DFT results

CrRhNi2 in F222, -1.2% biaxial strain in the (001) plane by LAK -> magnetic moment per atom 0.25 μB/atom
trigonal Co₃Pt₄Cu₅ in P3m1, no. 156, on the lattice of Co3Ag4Cu5 by DFT-r2SCAN -> mean nearest-neighbour distance 2.576 angstrom, average nearest-neighbor distance at the 12-coordinate Pt site 2.748 angstrom
SnGe2SiO8 in Cmmm, -1.6% uniaxial strain along [010] by DFT-PBEsol -> average electron effective mass 0.26 m0
hexagonal LaRhZn in P6̄2m, no. 189 by DFT-r2SCAN -> cell volume per atom 20.7 Å³ per atom
HgZnSeTe in R3m by PET-OMat-S (machine-learned potential) -> lowest optical phonon frequency at Γ (imaginary shown as negative) 29.03 cm⁻¹
MgBeZn4S6 in Cm, +2% uniaxial strain along [100], other dimensions held by DFT-PBEsol -> calculated min. direct gap 2.538 eV
rhombohedral ordered CaNiSi₀.₇₅Ge₀.₂₅ in R3, no. 146, +4.5% biaxial strain in the (0001) plane, other dimensions held by DFT (LDA) -> electronic density of states near the Fermi level (within about 0.4 eV) 0.434 states/eV per atom
monoclinic C₅H₈S₃ in C2/c, no. 15 by HSE06+D3 -> calculated min. direct gap 3.420 eV
trigonal InAl₅P₂As₄ in P3m1, no. 156, -1.5% biaxial strain in the (0001) plane by PBEsol+SOC -> average electron effective mass 0.33 m0
orthorhombic LiRu₂P in Cmcm, no. 63 by DFT-r2SCAN -> theoretical density 7.761 g/cm3, mean nearest-neighbour distance 2.331 angstrom, lattice parameter along the a axis 3.049 angstrom, b 10.41 angstrom, cell parameter along the c axis 6.474 angstrom, average nearest-neighbor distance at the 13-coordinate Li site 2.765 angstrom
cubic CrAu₃ in Pm3̄m, no. 221, +1% biaxial strain in the (001) plane by DFT-HSE06 -> calculated bandgap energy 0.00 eV
monoclinic MoPt₃Te₈ in C2/m, no. 12 by r2SCAN+rVV10 -> heat of formation -0.30 eV per atom
monoclinic NaTiSe₄ in P2₁/c, no. 14, +3% biaxial strain in the (010) plane by DFT-PBEsol -> lowest optical phonon frequency at Γ (imaginary shown as negative) 29.04 cm⁻¹
monoclinic ordered NaBa₀.₅Sr₀.₅BO₃ in Cm, no. 8, -1% biaxial strain in the (100) plane by DFT-HSE06 -> calculated bandgap energy 5.47 eV
orthorhombic SrCo₃B in Imma, no. 74 by DFT-PBEsol -> longitudinal sound velocity v_l (polycrystalline) 5.278 km s⁻¹, transverse wave speed c_T in a polycrystalline solid 2.787 km s⁻¹, Θ_D (elastic) 382.1 K
tetragonal Rb₂TeAt₆ in I4/m, no. 87 by DFT-HSE06 -> cell volume per atom 48.4 Å³ per atom
monoclinic Cu₂ZnSnS₃Se in Cc, no. 9, +1% biaxial strain in the (001) plane by DFT-r2SCAN -> lattice parameter along the a axis 11.04 angstrom, b 7.890 angstrom, cell parameter along the c axis 7.708 angstrom, theoretical density 4.813 g/cm3, mean nearest-neighbour distance 2.327 angstrom, minimum first-shell distance around Se 2.455 angstrom
CsPbBr3 in R-3c by DD-RSH-CAM -> calculated min. direct gap 3.402 eV
CdI2-type SiS2 in P-3m1 by PET-OMAD-S+D3(BJ) (machine-learned potential) -> cell volume per atom 16.8 Å³ per atom; vs experiment: SiS2 (I-42d): volume = 21.34 Å³/atom (diffraction)
Sr3Cu2Zn2As4 in P-3m1 by PET-MAD-S 1.6 (machine-learned potential) -> cell volume per atom 22.4 Å³ per atom
CsBe4As3 in P4/mmm, -3% uniaxial strain along [001] by DFT-PBEsol -> cell volume per atom 18.0 Å³ per atom
hexagonal KZnP in P6̄m2, no. 187, on the lattice of RbZnP by PET-MAD-S 1.6 (machine-learned potential) -> compression modulus 32 GPa
monoclinic Ge₆STe₅ in C2/m, no. 12 by DFT-PBEsol -> calculated min. direct gap 0.226 eV
tetragonal Y₂Ni₃SnGe₄ in P4̄m2, no. 115 by AM05 -> calculated bandgap energy 0.00 eV